| formula | symmetry | system | experiment | functional | result |
|---|---|---|---|---|---|
| WP2 | Cmc21, No. 36 | -2% uniaxial deformation along [010] | WP2 (beta, orthorhombic, Cmc21): a = 3.165, c = 4.973 Å (Cmc21 setting, on the paper's own axes); unstrained WP2 (MoP2 type, Cmc21): density = 9.17 g/cm³ | GGA-PBE | a 3.202 Å; unit cell dimension b 10.99 Å; unit-cell edge length c 5.029 Å; ρ 9.223 g/cm³; mean NN distance 2.265 Å; smallest first-neighbour distance of phosphorus 2.160 Å |
| Cd3Li | Fm-3m, No. 225 | at a pressure of 3 GPa | - | GGA-PBEsol | N(E) within ~0.2 eV of E_F 0.236 states/eV per atom; Fermi velocity averaged over the Fermi surface 13.49 10⁵ m/s |
| Mn7Cr2Ti3 | P-3m1, No. 164 | - | - | GGA-PBE | largest atomic spin magnetic moment 2.010 μB |
| Sb2Te3 | R-3m | -1% biaxial strain in the (0001) plane | unstrained Sb2Te3 (R-3m): volume = 31.24 Å³/atom (diffraction) | PBE+D3(BJ) | cell volume per atom 31.2 Å^3/atom |